Simulation summary

Q: What does DFT (LDA) give for Ge5N8Zr in No. 166?
A: The hole effective mass (harmonic mean over directions) is 0.465 m_e.

Task: estimate the WC result for SnSi3O8 in C2/m (+0.5% biaxial strain in the (100) plane).
Answer: hole effective mass (harmonic mean over directions) 1.343 m_e, strain energy per atom 0.616 meV atom⁻¹ and mean in-plane stress (negative in compression) 2.266 GPa

Task: estimate the GLLB-SC result for SSe2Zn3 in No. 156 (+1% uniaxial strain along [1-100]).
Answer: hole effective mass (harmonic mean over directions) 0.317 m_e

Q: What does WC give for Br3CsCu2 in No. 63 (on the lattice of CsCu2Cl3) (remark: doubtful: it relaxed to a cell whose proportions differ from the given one's by over 8%)?
A: The hole effective mass (harmonic mean over directions) is 1.145 m_e.

Task: estimate the DFT-PBEsol result for AlGaN2 in No. 156.
Answer: hole effective mass (harmonic mean over directions) 0.672 m_e

Task: estimate the r²SCAN+rVV10 result for portlandite (CaH2O2).
Answer: hole effective mass (harmonic mean over directions) 1.274 m_e, Voigt–Reuss–Hill shear modulus 25.58 GPa, VRH Young's modulus 64.58 GPa, C11 114.0 GPa and C12 37.57 GPa
When it is measured, the shear modulus is 20.9 GPa (single crystal, Brillouin scattering), the Young's modulus is 51.4 GPa (single crystal, Brillouin scattering), the C11 is 102.8 GPa (single crystal, Brillouin scattering) and the C12 is 32.1 GPa (single crystal, Brillouin scattering).

Q: What does GLLB-SC give for B1 SeSr?
A: The hole effective mass (harmonic mean over directions) is 0.543 m_e.

Q: What does GLLB-SC give for a 2D sheet of Ge4SSeTe2 (+3% biaxial strain in its plane)?
A: The hole effective mass (harmonic mean over directions) is 0.327 m_e.

Task: estimate the DFT-PBEsol result for AlInS3 in No. 161 (+1% biaxial strain in the (0001) plane).
Answer: hole effective mass (harmonic mean over directions) 0.671 m_e

Q: What does PBE+D3 give for Au2PbS3 in No. 9 (+1% uniaxial strain along [010])?
A: The hole effective mass (harmonic mean over directions) is 0.380 m_e.

Task: estimate the PBEsol+D3 result for Tl2Al2SSe3 in P3m1.
Answer: hole effective mass (harmonic mean over directions) 0.190 m_e

Task: estimate the DFT-PBE result for LaYTa2O8 in P2 (+1.6% biaxial strain in the (001) plane).
Answer: hole effective mass (harmonic mean over directions) 2.598 m_e, strain energy per atom 3.778 meV atom⁻¹ and mean in-plane stress (negative in compression) 3.001 GPa

Task: estimate the LAK result for N2ScY in No. 12.
Answer: hole effective mass (harmonic mean over directions) 0.383 m_e

Task: estimate the DFT-PBE result for Mo3Te8W in No. 44 (+1% uniaxial strain along [100]).
Answer: hole effective mass (harmonic mean over directions) 1.250 m_e

Q: What does r²SCAN+rVV10 give for NaLiTa2O6 in Pmm2 (remark: doubtful)?
A: The hole effective mass (harmonic mean over directions) is 1.702 m_e.

Task: estimate the MS2 result for Janus SSeSn in No. 156 (-0.75% biaxial strain in the (0001) plane) (remark: doubtful).
Answer: hole effective mass (harmonic mean over directions) 0.631 m_e

Q: What does DFT-PBE give for PtPdF8 in C2 (-0.5% uniaxial strain along [100]) (remark: doubtful)?
A: The hole effective mass (harmonic mean over directions) is 3.479 m_e.

Q: What does DFT-PBEsol give for Cd2S6SeTeZn6 in No. 6 (+3% biaxial strain in the (100) plane)?
A: The hole effective mass (harmonic mean over directions) is 0.300 m_e, the strain energy per atom is 13.47 meV atom⁻¹ and the mean in-plane stress (negative in compression) is 3.338 GPa.

Task: estimate the WC result for rock-salt CsF (at 1 GPa).
Answer: hole effective mass (harmonic mean over directions) 1.813 m_e

Task: estimate the DFT-PBEsol result for O5SnW in No. 6 (-1.2% uniaxial strain along [001]) (remark: doubtful).
Answer: hole effective mass (harmonic mean over directions) 2.086 m_e

Task: estimate the DFT-PBEsol result for Li3PS4 in I-42m (-1% uniaxial strain along [110]) (remark: doubtful).
Answer: hole effective mass (harmonic mean over directions) 1.323 m_e

Task: estimate the GFN1-xTB (tight binding) result for HfSi5N8 in R-3m.
Answer: hole effective mass (harmonic mean over directions) 1.025 m_e, Voigt–Reuss–Hill shear modulus 153.5 GPa, VRH Young's modulus 374.6 GPa, C11 435.4 GPa and C12 94.66 GPa

Task: estimate the DFT-PBEsol result for LiGaSSe in I212121.
Answer: hole effective mass (harmonic mean over directions) 0.483 m_e

Q: What does rVV10 give for Mo2SSe2Te5W2 in No. 8 (+2.4% biaxial strain in the (100) plane)?
A: The hole effective mass (harmonic mean over directions) is 1.079 m_e, the strain energy per atom is 13.40 meV atom⁻¹ and the mean in-plane stress (negative in compression) is 3.556 GPa.